DFT results

We ran HSE06 on hexagonal RhCuO2 (No. 194) and found that its calculated least direct gap is 3.00 eV and its calculated band gap with spin-orbit coupling is 2.23 eV. As measured, RhCuO2 (R-3m) has an optical gap of 1.9 eV (roughly, at an unstated temperature, by diffuse reflectance, on a powder).
When monoclinic CrP2O7 (No. 14) is calculated with r2SCAN+U, the volume is 12.5 Å³/atom.